Q: What does vdW-DF-cx give for perovskite KMgF3 (space group Pm-3m)?
A: The isotropic shear modulus is 46.5 GPa, the isotropic Young's modulus is 113 GPa, the isotropic Poisson's ratio is 0.219, the elastic constant C11 is 130 GPa, the elastic constant C12 is 35.9 GPa and the elastic constant C13 is 35.9 GPa.
Experiment gives it a shear modulus of 48.8 GPa, a Poisson's ratio of 0.233 (cubic perovskite, 293 K, Hill average of single-crystal elastic constants, ultrasonic pulse), a C11 of 138.5 GPa (298 K, ultrasonic pulse superposition) and a C12 of 44.1 GPa (298 K, ultrasonic pulse superposition).

Q: What does vdW-DF2 give for 3C-silicon carbide?
A: The isotropic shear modulus is 189 GPa, the isotropic Young's modulus is 427 GPa, the isotropic Poisson's ratio is 0.129, the elastic constant C11 is 375 GPa, the elastic constant C12 is 100 GPa and the elastic constant C13 is 100 GPa.
In experiments on SiC (F-43m), the shear modulus is 192 GPa (zinc blende (3C, beta), quoted earlier experiment), the Young's modulus is 430 GPa (β, cubic), the Poisson's ratio is 0.16 (beta, ceramic, sintered, about 93% dense), the C11 is 390 GPa (cubic) and the C12 is 142 GPa (cubic).

Q: What does r2SCAN meta-GGA give for cesium dihydrogen phosphate (CsH₂PO₄) (space group P2₁/m)?
A: The isotropic shear modulus is 11.0 GPa, the isotropic Young's modulus is 28.8 GPa, the isotropic Poisson's ratio is 0.305, the elastic constant C11 is 85.0 GPa, the elastic constant C12 is 12.6 GPa and the elastic constant C13 is 10.5 GPa.

Task: estimate the r2SCAN meta-GGA result for niobium (Nb) (space group Im-3m).
Answer: isotropic shear modulus 23.9 GPa, isotropic Young's modulus 68.7 GPa, isotropic Poisson's ratio 0.435, elastic constant C11 253 GPa, elastic constant C12 138 GPa and elastic constant C13 138 GPa
As measured, Nb (Im-3m) has a shear modulus of 37.5 GPa (bcc), a Young's modulus of 103 GPa, a Poisson's ratio of 0.397 (293 K, isotropic aggregate), a C11 of 242 GPa (bcc) and a C12 of 134.5 GPa (bcc, single crystal, 300 K, adiabatic).

Q: What does rev-vdW-DF2 give for D03 triiron silicide?
A: The isotropic shear modulus is 102 GPa, the isotropic Young's modulus is 266 GPa, the isotropic Poisson's ratio is 0.304, the elastic constant C11 is 304 GPa, the elastic constant C12 is 187 GPa and the elastic constant C13 is 187 GPa.
Experiment gives Fe3Si (Fm-3m) a shear modulus of 88 GPa (experimental value quoted from Rausch and Kayser), a Young's modulus of 203.07 GPa, a C11 of 232 GPa (single crystal, 293 K, ultrasonic) and a C12 of 156 GPa (single crystal, 293 K, ultrasonic).

Q: What does optB88-vdW give for ZrB12 (space group Fm-3m)?
A: The isotropic shear modulus is 205 GPa, the isotropic Young's modulus is 475 GPa, the isotropic Poisson's ratio is 0.157, the elastic constant C11 is 436 GPa, the elastic constant C12 is 128 GPa and the elastic constant C13 is 128 GPa.
Experimentally, ZrB12 (Fm-3m) has a C11 of 443 GPa (low-temperature measurement) and a C12 of 129 GPa (low-temperature measurement).

Q: What does r2SCAN+D3 give for Co3Al2Si3O12 (space group Ia-3d) (remark: D3 may have made this false)?
A: The isotropic shear modulus is 97.5 GPa, the isotropic Young's modulus is 250 GPa, the isotropic Poisson's ratio is 0.283, the elastic constant C11 is 327 GPa, the elastic constant C12 is 125 GPa and the elastic constant C13 is 125 GPa.

Task: estimate the r2SCAN+rVV10 result for Mn₂BaP₂ (space group I4/mmm).
Answer: isotropic shear modulus 38.6 GPa, isotropic Young's modulus 94.5 GPa, isotropic Poisson's ratio 0.225, elastic constant C11 129 GPa, elastic constant C12 16.7 GPa and elastic constant C13 33.2 GPa

Q: What does DFT (PBEsol) give for NiSO₄·H₂O (space group C2/c)?
A: The isotropic shear modulus is 36.1 GPa, the isotropic Young's modulus is 92.4 GPa, the isotropic Poisson's ratio is 0.281, the elastic constant C11 is 179 GPa, the elastic constant C12 is 72.1 GPa and the elastic constant C13 is 43.4 GPa.

Task: estimate the PBE+D3 result for BaMnF4 (space group Cmc21).
Answer: isotropic shear modulus 20.9 GPa, isotropic Young's modulus 55.5 GPa, isotropic Poisson's ratio 0.329, elastic constant C11 126 GPa, elastic constant C12 38.5 GPa and elastic constant C13 56.1 GPa

Task: estimate the vdW-DF2 result for 211 MAX phase AlTa₂C.
Answer: isotropic shear modulus 107 GPa, isotropic Young's modulus 266 GPa, isotropic Poisson's ratio 0.248, elastic constant C11 296 GPa, elastic constant C12 106 GPa and elastic constant C13 121 GPa
As measured, AlTa2C (P63/mmc) has a shear modulus of 121 GPa (polycrystal, experiment), a Young's modulus of 292 GPa (211 MAX phase) and a Poisson's ratio of 0.2 (211 MAX phase).

Task: estimate the r2SCAN meta-GGA result for sursassite (Mn₂Al₃Si₃O₁₄H₃).
Answer: isotropic shear modulus 83.9 GPa, isotropic Young's modulus 211 GPa, isotropic Poisson's ratio 0.260, elastic constant C11 236 GPa, elastic constant C12 96.8 GPa and elastic constant C13 88.5 GPa